With PBEsol, we obtain for Co3MoSi2Ge2 [P1] a mean atomic volume of 12 Å³ per atom.
With PBEsol, we obtain for Sc2SiS(11-20) [R-3m] (3.7 Å film) a conduction band minimum below the vacuum level of 4.1 eV.
Calculations on the (110) surface of Zr5Ru4Ni [P4/mmm] (4.5 Å film) with HSE12s (remark: doubtful: it includes the strain energy of another functional's geometry) yield a specific surface energy of 2.0 J/m2.
With LDA, we obtain for a neutral B interstitial (B_{i}) in La2CaSi2 [P4/mbm] (30-atom cell) a density of electronic states g(E) within roughly 0.4 eV on either side of the Fermi level of 0.524 states/eV per atom.
With HSE06, we obtain for As substituting for S (site 3 of 3) in Pb4S3Se [Cmmm] (1 in 12) a substitutional energy of 1.8 eV.
Calculations on an Al dopant on a Co site (AlCo) in CoIr7 [Fm-3m] (1 in 4) with HSE06 yield a substitutional energy of -1.9 eV.
With r²SCAN+D3(BJ), we obtain for AuPd3P8 [R-3] a density of electronic states g(E) within roughly 0.4 eV on either side of the Fermi level of 0.350 states/eV per atom.
Calculations on IrMn3(111) [Pm-3m] (8.2 Å film) with v2-sregTM (remark: doubtful) yield a work function Φ of 5.2 eV.
With BEEF-vdW, we obtain for ZnBeTeS [Cm] (remark: doubtful) a direction-averaged hole mass m_h (harmonic mean) of 0.334 m0.
With HSE06, we obtain for neutral antisite Al on the In sublattice (AlIn) in AlGa4In2Sb7 [Imm2] (28-atom cell, from the pure elements) (remark: doubtful: it includes the strain energy of another functional's geometry) a ΔE_f of -0.2 eV.
Calculations on FeVTa6(100) [I4/mmm] (8.9 Å film) with HSE06 (remark: doubtful: it includes the strain energy of another functional's geometry) yield a specific surface energy of 2.7 J/m2.
Calculations on a neutral Pt vacancy (site 5 of 5) in NbMoPt14 [P4/mmm] (32-atom cell, from the pure elements) with PBEsol yield a ΔE_f of 1.6 eV.
Calculations on Ag3CuBa2O4 [C2/m] with r2SCAN yield a strong optical absorption onset E_onset at 10 μm⁻¹ of 2.743 eV, a reflectance at 589 nm of 20.54 %, an index of refraction n for 589 nm light of 2.658, a k at 589 nm of 0.010, an index of refraction n for 193 nm light of 1.695 and a k at 193 nm of 1.174.
Calculations on a Sr dopant on a La site (SrLa) in LuLaO3 [Pnma] (1 in 8) with PBEsol yield a substitutional energy of 3.3 eV.
With OFR2, we obtain for a neutral vacancy on the Se sublattice (VSe) (site 8 of 8) in Mo2WTaSe8 [Cm] (24-atom cell) a density of electronic states g(E) within roughly 0.4 eV on either side of the Fermi level of 0.201 states/eV per atom.
Calculations on Ru4YP2(001) [P42/mnm] (9.4 Å film) with HSE12s yield a work function Φ of 4.2 eV.
With HSE06, we obtain for Ir4Mn(001) [I4/m] (7.6 Å film) (remark: not the ground state) a density of electronic states g(E) within roughly 0.2 eV on either side of the Fermi level of 0.582 states/eV per atom, a spin polarization near E_F of 25.01 % and a maximum spin magnetic moment on a single atom of 4.501 μ_B.
In the lab, MgGeO3 (C2/c) shows a volume of 10.88 Å³/atom (293 K, diffraction). Calculations on post-perovskite MgGeO3 [Cmcm] with r2SCAN yield a mean atomic volume of 9 Å³ per atom.
Calculations on Pt5Co4Fe [Pmmm] with EAM (force field) (remark: without LO-TO splitting) yield a maximum zone-center phonon frequency (no LO-TO splitting) of 243 1/cm.
Calculations on a neutral vacancy on the Nb sublattice (VNb) in Nb2Ti5HfN8 [I4/mmm] (32-atom cell, from the pure elements) with r2SCAN (remark: doubtful) yield a ΔE_f of 1.5 eV.
With PBEsol, we obtain for AlGa2Mn3 [Cmmm] an enthalpy of formation of -0.2 eV/atom.
Calculations on Ga2ZnPd2Y(11-20) [P-3m1] (6.4 Å film) with HSE06 yield a work function Φ of 4.3 eV.
With SOGGA, we obtain for a Pb dopant on an Ag site (PbAg) in Ni2AgAsO6 [R3] (1 in 4) a net spin magnetisation per cell of 8.919 μ_B and a maximum spin magnetic moment on a single atom of 1.540 μ_B.
Calculations on a neutral vacancy on the Al sublattice (VAl) (site 1 of 2) in Al2Ta [Pnma] (24-atom cell) with HISS yield a density of electronic states g(E) within roughly 0.4 eV on either side of the Fermi level of 0.262 states/eV per atom.
Calculations on a neutral vacancy on the O sublattice (VO) (next to 1 Hf, 1 Nb and 1 Ti) in Ti2NbHfO8 [C222] (36-atom cell, from the pure elements) with MACE-MPA-0 (machine-learned potential) yield a ΔE_f of 5.9 eV.
With SevenNet-0 (machine-learned potential), we obtain for CuAg4(110) [P4/mmm] (6.1 Å film) a specific surface energy of 0.9 J/m2.
Calculations on the (010) surface of CdHgZn2Te4 [Cm] (8.8 Å film) with PBEsol yield a conduction band minimum below the vacuum level of 3.8 eV.
Calculations on HgCaI2(11-20) [R-3m] (19.7 Å film) with N12 yield a conduction band minimum below the vacuum level of 2.3 eV.
Calculations on Hg2Cd3SeS4 [Imm2] with HSE06 yield an enthalpy of formation of -0.5 eV/atom.
Experimentally, BaCrO4 (Pnma) has a formation enthalpy of -1446 kJ/mol, or -2.4978 eV/atom (298 K). Calculations on BaCrO4 [I41/amd] with PBEsol yield an enthalpy of formation of -2.4 eV/atom.
Calculations on a Ti dopant on a Cr site (TiCr) in CrN [I4/mmm] (1 in 16) with PBEsol yield a substitutional energy of -2.8 eV.
Calculations on an Ag dopant on a Pd site (AgPd) in Cu7Pd [Fm-3m] (1 in 4) with MACE-MPA-0 (machine-learned potential) yield a substitutional energy of 0.9 eV.